Simulation summary

dititanium carbide (Fd-3m, No. 227), -2% biaxial strain in the (001) plane by PBE -> density 4.530 g/cm3, mean nearest-neighbor separation 2.090 angstrom, shortest Ti–neighbor distance in the first coordination shell 2.090 angstrom, longest Ti–X distance (X = first-shell neighbor) 2.120 angstrom, ε_zz (z normal to the (001) plane) 2.160 %
palladium diselenide (P63/mmc, No. 194), at 3 GPa by PBEsol -> density 7.816 g/cm3, mean nearest-neighbor separation 2.536 angstrom, minimum nearest-neighbour distance for Pd 2.536 angstrom; vs lab value: PdSe2 (distorted pyrite-type orthorhombic, Pbca) at ambient pressure: density 6.77 g/cm³
NbVLi2O6 (R-3, No. 148) by PBE -> density 4.176 g/cm3, mean nearest-neighbor separation 1.919 angstrom, lattice parameter a 5.075 angstrom, c-axis length 13.57 angstrom, mean V-site bond distance (CN = 6) 1.885 angstrom
zirconium(IV) oxide (P42/nmc, No. 137) by PBE -> density 5.960 g/cm3, mean nearest-neighbor separation 2.072 angstrom, lattice parameter a 3.611 angstrom, c-axis length 5.266 angstrom, minimum nearest-neighbour distance for Zr 2.072 angstrom; vs lab value: density 6.1 g/cm³ (tetragonal), a = 5.11 Å (tetragonal, face-centred fluorite-type cell)
rock-salt CaS (Fm-3m) by PBEsol -> density 2.672 g/cm3, mean nearest-neighbor separation 2.819 angstrom, lattice parameter a 5.639 angstrom, mean Ca-site bond distance (CN = 6) 2.819 angstrom; vs lab value: density 2.59 g/cm³ (oldhamite, calculated from X-ray cell), a = 5.695 Å (powder, 298 K)
ordered Mg0.25Zn0.75O (Cm, No. 8) by r²SCAN -> density 4.981 g/cm3, mean nearest-neighbor separation 1.967 angstrom, lattice parameter a 10.39 angstrom, b 6.494 angstrom, c-axis length 5.624 angstrom, β (conventional cell) 90.11 degrees
cubic BaZrO3 (Pm-3m), -1.6% uniaxial strain along [110] by PBEsol -> density 6.288 g/cm3, mean nearest-neighbor separation 2.254 angstrom, shortest Zr–neighbor distance in the first coordination shell 2.085 angstrom, longest Zr–X distance (X = first-shell neighbor) 2.101 angstrom, average strain perpendicular to the loading direction 0.426 %; vs lab value: unstrained BaZrO3 (cubic, Pm-3m): density 6.26 g/cm³ (theoretical (X-ray) density)
BeCd4Te5 (R3m, No. 160) by PBEsol -> density 5.732 g/cm3, mean nearest-neighbor separation 2.696 angstrom, lattice parameter a 4.463 angstrom, c-axis length 55.26 angstrom, mean Be-site bond distance (CN = 4) 2.595 angstrom
ordered Ge0.5Si0.5C (P-4m2, No. 115) by PBE -> density 4.574 g/cm3, mean nearest-neighbor separation 1.927 angstrom, lattice parameter a 3.177 angstrom, c-axis length 4.486 angstrom, mean Ge-site bond distance (CN = 4) 1.982 angstrom
Pb2SrSi2 (P-3m1, No. 164) by PBEsol -> density 6.633 g/cm3, mean nearest-neighbor separation 2.900 angstrom, lattice parameter a 4.817 angstrom, c-axis length 6.955 angstrom, mean Pb-site bond distance (CN = 4) 2.860 angstrom
InCuCs2Cl6 (P-3m1, No. 164) by PBEsol -> density 3.969 g/cm3, mean nearest-neighbor separation 2.741 angstrom, lattice parameter a 7.226 angstrom, c-axis length 6.079 angstrom, mean In-site bond distance (CN = 6) 2.520 angstrom
PtPdCo4 (R-3m) by PBE (remark: doubtful) -> density 10.70 g/cm3, mean nearest-neighbor separation 2.307 angstrom, lattice parameter a 4.368 angstrom, c-axis length 15.13 angstrom, mean Co-site bond distance (CN = 8) 2.531 angstrom
CuCoW2 (P4/mmm, No. 123) by PBEsol -> density 15.45 g/cm3, mean nearest-neighbor separation 2.618 angstrom, lattice parameter a 2.660 angstrom, c-axis length 7.449 angstrom, mean W-site bond distance (CN = 14) 2.799 angstrom
Ni2FeSe4 (Fd-3m, No. 227) by PBEsol -> density 6.950 g/cm3, mean nearest-neighbor separation 2.263 angstrom, lattice parameter a 9.778 angstrom, mean Se-site bond distance (CN = 4) 2.346 angstrom
Ru2PbCaO6 (P4/mmm, No. 123) by PBE -> density 7.323 g/cm3, mean nearest-neighbor separation 2.130 angstrom, lattice parameter a 3.953 angstrom, c-axis length 7.914 angstrom, mean Ru-site bond distance (CN = 6) 1.978 angstrom
Sn2C3Si3 (P3m1, No. 156) by PBE -> density 4.619 g/cm3, mean nearest-neighbor separation 1.982 angstrom, lattice parameter a 3.515 angstrom, c-axis length 12.02 angstrom, mean C-site bond distance (CN = 4) 2.056 angstrom
Ge3TiO8 (Immm) by PBEsol -> density 5.622 g/cm3, mean nearest-neighbor separation 1.894 angstrom, lattice parameter a 5.821 angstrom, b 6.305 angstrom, c-axis length 6.338 angstrom, mean Ti-site bond distance (CN = 6) 1.941 angstrom
Hg2Au2O5 (P-3m1) by PBE+D3(BJ) -> density 11.93 g/cm3, mean nearest-neighbor separation 2.260 angstrom, lattice parameter a 3.410 angstrom, c-axis length 12.10 angstrom, mean Hg-site bond distance (CN = 6) 2.518 angstrom
B1 rubidium fluoride by PBE -> density 3.671 g/cm3, mean nearest-neighbor separation 2.869 angstrom, lattice parameter a 5.739 angstrom, mean Rb-site bond distance (CN = 6) 2.869 angstrom; vs lab value: density 3.843 g/cm³ (rock salt, polycrystal), a = 5.64 Å (cF8)
SbGaP2 (P3m1, No. 156) by PBE -> density 4.046 g/cm3, mean nearest-neighbor separation 2.472 angstrom, lattice parameter a 3.866 angstrom, c-axis length 16.07 angstrom, mean Sb-site bond distance (CN = 4) 2.826 angstrom
SiC (P63/mmc) by r²SCAN -> density 4.010 g/cm3, mean nearest-neighbor separation 2.025 angstrom, lattice parameter a 2.856 angstrom, c-axis length 4.702 angstrom, minimum nearest-neighbour distance for Si 2.025 angstrom; vs lab value: SiC (α, P63mc): density 3.2 g/cm³ (ceramic, sintered)
BAlSb2 (R3m, No. 160) by PBE -> density 4.838 g/cm3, mean nearest-neighbor separation 2.405 angstrom, lattice parameter a 4.048 angstrom, c-axis length 20.41 angstrom, mean B-site bond distance (CN = 4) 2.405 angstrom
B2 TiRu (Pm-3m), +0.8% biaxial strain in the (110) plane by PBEsol -> density 8.675 g/cm3, mean nearest-neighbor separation 2.632 angstrom, shortest Ti–neighbor distance in the first coordination shell 2.632 angstrom, longest Ti–X distance (X = first-shell neighbor) 2.659 angstrom, ε_zz (z normal to the (110) plane) -0.722 %
Sc2Ge2Se5 (P-3m1, No. 164) by rev-vdW-DF2 -> density 4.950 g/cm3, mean nearest-neighbor separation 2.721 angstrom, lattice parameter a 3.916 angstrom, c-axis length 15.92 angstrom, average distance from the Se site to its first coordination shell 2.775 angstrom